Calculated properties

triclinic C16H11N3 (No. 2), at a pressure of 1 GPa by HSE06+D3 -> calculated band gap 2.47 eV
SnCd2ZnSe4 (P1) by DFT (r2SCAN) -> calculated minimum direct band gap 1.617 eV
tetragonal As1 Ce1 Sb1 (No. 129) by HSE12s+SOC -> calculated band gap 0.00 eV
orthorhombic Al1 Ga2 N2 P1 (No. 44) by DFT-PBEsol -> ΔHf -0.54 eV/atom
tetragonal Ag8 La10 Li1 Zn1 (No. 139) by hybrid DFT (HSE06) -> electronic DOS in a window of about ±0.4 eV centered on the Fermi energy 0.808 states/eV per atom
tetragonal Co1 Mg1 Pb1 (No. 129) by PET-OMat-S (machine-learned potential) -> elastic modulus C44 1.76 GPa, Poisson's ratio (Hill) 0.378
orthorhombic gallium vanadate (GaVO4) (No. 65), lattice parameters set to GaTaO4 values by PET-OMat-S (machine-learned potential) -> G_Hill 71.86 GPa, modulus of elasticity (Hill average) 174.1 GPa, Poisson's ratio (Hill) 0.211, polycrystalline longitudinal elastic wave velocity vl 6.594 km s⁻¹, shear sound speed (polycrystalline) 3.990 km s⁻¹, Debye temperature ΘD from the average sound velocity 584.8 K
rhombohedral calcium hexafluoroplumbate (CaPbF6) (No. 148) by DFT-PBEsol -> minimum optical phonon frequency ω_min at the Γ point (imaginary modes negative) -64.61 cm-1
orthorhombic Ce1 Ni1 (No. 63), under uniaxial strain of +1% in the [010] direction, other dimensions fixed by DFT (r2SCAN) -> electronic DOS in a window of about ±0.2 eV centered on the Fermi energy 2.058 states/eV per atom, average vF 1.595 10⁵ m/s
monoclinic Al2 F8 Hf1 (No. 12), -2% equibiaxial strain in (010) by GLLB-SC (remark: doubtful) -> effective mass of electrons 6.43 m_0
beta-indium monoselenide (No. 194), [0001] axis strained uniaxially by -2% by GW (G0W0 from HSE06) -> calculated minimum direct band gap 1.371 eV; vs experiment: unstrained InSe (P63/mmc): band gap 1.28 eV
monoclinic magnesium phosphide (Mg3P2) (No. 12), -0.8% equibiaxial strain in (001) by hybrid DFT (HSE06) -> cell parameter a 15.59 Å, b lattice parameter 3.955 Å, length of lattice vector c 9.705 Å, crystal density 2.283 g/cm^3, mean distance to the closest neighbouring atom 2.521 Å, minimum distance from Mg to its nearest neighbors 2.446 Å; vs experiment: unstrained Mg3P2 (Ia-3): density 2.055 g/cm³
monoclinic C6H14O5 (No. 5), at a pressure of 1.5 GPa by rVV10 (remark: doubtful) -> hole effective mass mh* harmonically averaged over directions 2.341 m_0
rhombohedral Ag1 Co1 Cu3 (No. 160), -2% equibiaxial strain in (0001) by BEEF-vdW -> magnetic moment 0.33 μ_B/atom
orthorhombic Au2 Cd1 Ge1 S4 (No. 31) by DFT (r2SCAN) -> volume 23.4 Å³/atom
LiBiSi2O6 (R3) by SOGGA -> volume 9.1 Å³/atom
tetragonal chromium mononitride (CrN) (No. 139), under uniaxial strain of -3% in the [100] direction, other dimensions fixed by DFT (LDA) -> electronic DOS in a window of about ±0.4 eV centered on the Fermi energy 0.792 states/eV per atom, maximum spin magnetic moment on a single atom 1.889 μ_B; vs experiment: unstrained CrN (NaCl type): ordered moment 2.4 μB (for Cr, low temperature, neutron diffraction)
tetragonal Ir1 Mn1 (No. 123), +1.5% biaxial (001) strain at constant perpendicular cell length by DFT (r2SCAN) -> magnetic moment 0.00 μ_B/atom
FeCoSi (P63/mmc) by DFT-PBEsol -> crystal density 7.434 g/cm^3, mean distance to the closest neighbouring atom 2.309 Å, cell parameter a 3.902 Å, length of lattice vector c 4.840 Å, mean Co-site bond distance (CN = 11) 2.449 Å
monoclinic C6H9BrN2S2 (No. 15) by PBEsol+D3(BJ) (remark: doubtful: it includes the strain energy of another functional's geometry) -> ΔHf -0.11 eV/atom
triclinic Co4 Ni2 Pd5 Pt1 (No. 1), P1 chemical order, 25% hetero-pairs by HISS (remark: doubtful: the cells may be in different spin or electronic states, so their differences needn't come from the stated change) -> electronic DOS in a window of about ±0.4 eV centered on the Fermi energy 0.241 states/eV per atom, spin polarization P close to the Fermi level -11.02 %, maximum spin magnetic moment on a single atom 2.442 μ_B
cubic As1 Rh1 Th1 (No. 215) by DFT (r2SCAN) -> power reflection coefficient at 589 nm 51.33 %, n at 589 nm 3.267, extinction coefficient at 589 nm 2.940, n at 193 nm 1.274, extinction coefficient at 193 nm 2.282
cubic strontium titanium oxide (No. 221), -1.2% equibiaxial strain in (111) by DD-r2SCANH -> calculated minimum direct band gap 4.139 eV; vs experiment: unstrained SrTiO3 (cubic perovskite, Pm-3m): smallest direct gap 3.75 eV
tetragonal Mo2 Ru2 W1 (No. 107) by PET-OMat-S (machine-learned potential) -> bulk modulus K 237 GPa